First-principles data

SrCo2NiF8 [P2/m] | MACE-MPA-0 (machine-learned potential) (remark: not the ground state; doubtful) | lowest zone-center optical phonon frequency (negative if imaginary) 55.91 cm⁻¹
C26H34N4 [P-1] | rVV10 | atomic volume 7.9 A^3/atom; vs observed: volume 8.30 Å³/atom (173 K, diffraction)
Mn2B [Fddd], +1.2% shear, axes [001] and [100] | r²SCAN-L | density of states within about 0.4 eV of the Fermi energy 0.997 states/eV per atom
Hf2ZrSn2Se10 [P-3m1] | HSE06+D3 | a 3.775 Å | lattice parameter c 31.73 Å | mass per unit volume 6.258 g/cm^3 | ⟨dNN⟩ 2.679 Å | min. Hf–1NN distance 2.668 Å | longest Hf–X distance (X = first-shell neighbor) 2.669 Å
C12H14Cl2P2O8 [P-1] | r²SCAN+D3(BJ) (remark: doubtful) | direction-averaged hole mass mh (harmonic mean) 3.218 m_0
Ti4CrN4 [I4/m], +3.6% biaxial strain in the (001) plane | LDA | density of states within about 0.2 eV of the Fermi energy 0.539 states/eV per atom | spin polarization near the Fermi level -13.16 % | max. atomic spin moment ms 2.073 μB
Zr4Pt7Ge6 [Im-3m], at 5 GPa | r²SCAN | a 8.244 Å | mass per unit volume 12.84 g/cm^3 | ⟨dNN⟩ 2.653 Å | min. Zr–1NN distance 2.915 Å | longest Zr–X distance (X = first-shell neighbor) 2.958 Å | volume change -2.593 %
LaAu [Pm-3m] | GGA-PBEsol | enthalpy of formation -0.74 eV/atom